Calculated properties

SrC2N2Te2 [C2/c] | PBEsol | V/N 23 A^3/atom
low cristobalite (SiO2) | SCAN | total energy with respect to the P213 structure -3.39 meV atom⁻¹
MoPtSe2Te2, sheet, on the lattice of ZrPtSe2Te2 | HSE06 | net magnetic moment μ 0.3 μB/atom
CoCu [P3m1], (0001) biaxial strain, ε = +0.75% | r2SCAN | density of states N(E) averaged over approximately E_F ± 0.2 eV 0.543 states/eV per atom | degree of spin polarisation around E_F -49.94 % | highest spin magnetic moment among all atomic sites 1.921 Bohr magnetons
CuAlCl4 [P2/m], +2.4% uniaxial strain along [100] | LDA (remark: doubtful: it includes the strain energy of another functional's geometry) | E_strained − E_unstrained 2.062 meV atom⁻¹
ZnO [P4/mmm], (001) biaxial strain, ε = -3% | LDA | E_strained − E_unstrained 50.05 meV atom⁻¹ | mean in-plane stress (negative in compression) -21.83 GPa
Rb3PBr6 [Fm-3m] | SevenNet-0 (machine-learned potential) | heat of formation -1.2 eV atom⁻¹
La3Ti2N3O4 [I-4m2] | PBEsol | V/N 13 A^3/atom
Pt4Ge3Si3 [P-6m2], +3% uniaxial strain along [11-20], other dimensions held | PBE | mean nearest-neighbour distance 2.548 Å | minimum first-shell distance around Pt 2.496 Å | distance from Pt to its farthest first-shell neighbor 2.802 Å
Cs4ZrSnI12 [R-3m] | PBE | lattice parameter a 8.517 Å | c-axis length 41.59 Å | ρ 4.318 g/cm3 | mean nearest-neighbour distance 3.196 Å | minimum first-shell distance around Sn 2.910 Å | distance from Sn to its farthest first-shell neighbor 2.910 Å
C15 HfMo2, +0.5% axial strain in the [110] direction | SevenNet-0 (machine-learned potential) | E_strained − E_unstrained 0.158 meV atom⁻¹ | applied uniaxial stress (σ > 0 for tension) 0.548 GPa
half-Heusler LiMgP [F-43m], [110] axis strained by +1%, remaining dimensions unchanged | PBEsol | static dielectric constant κ 12
PbSi2CGe2 [Imm2] | PBEsol | ρ 5.569 g/cm3 | mean nearest-neighbour distance 2.222 Å | lattice parameter a 3.111 Å | lattice constant b 3.783 Å | c-axis length 21.31 Å | average Pb-site bond length (2 nearest neighbors) 2.440 Å
HfSiO4 [P2] | PBE | V/N 19 A^3/atom; vs lab value: HfSiO4 (I41/amd): volume = 10.73 Å³/atom (diffraction)
Cd2SeTe [R3m], +1% biaxial strain in the (0001) plane | PBE | ε_⊥ (normal to the (0001) plane) -0.783 %
wurtzite BP | revPBE+D3(BJ) | V/N 11 A^3/atom; vs lab value: BP (F-43m): volume = 11.68 Å³/atom (diffraction)